Crystal & Symmetry & System & Theory & Remark & Result & expt. \\
\hline
cubic Hf2NOZr6 & #225 & uniaxial [110] strain of +1%, laterally clamped & TM & - & mean density of states in a window of roughly ±0.2 eV centred on EF 0.812 states/eV per atom & - \\
monoclinic I6Se2Sn5 & #12 & - & LDA & doubtful: it includes the strain energy of another functional's geometry & formation energy per atom -0.8 eV per atom & - \\
orthorhombic Ga2Se3 (gallium selenide) & #62 & same cell size and shape as Sb2Se3 & mBEEF & doubtful & 193 nm refractive index 1.875; optical constant k at λ = 193 nm 1.887 & unstrained Ga2Se3 (F-43m): refractive index 2.7 (Wemple-DiDomenico fit to the index from reflectance below the gap) \\
monoclinic Al5As2N3 & #5 & - & PBEsol & - & softest optical mode frequency at q = 0 (negative if unstable) 148.9 cm⁻¹ & - \\
wolframite InNbO4 & - & (001)-plane biaxial strain: -2% & DD-RSH-CAM & - & calculated minimum vertical band gap 6.120 eV & - \\
Cs2CdZnF6 & Fm-3m & - & PET-MAD-S 1.6 (machine-learned potential) & - & cell volume per atom 16 Å³/atom & - \\
InP & Pm-3m & - & HSE12s & - & average vF 9.982 10⁵ m/s & - \\
Mn3CoPtNi7 & Pmm2 & - & r²SCAN & - & formation energy per atom -0.2 eV per atom & - \\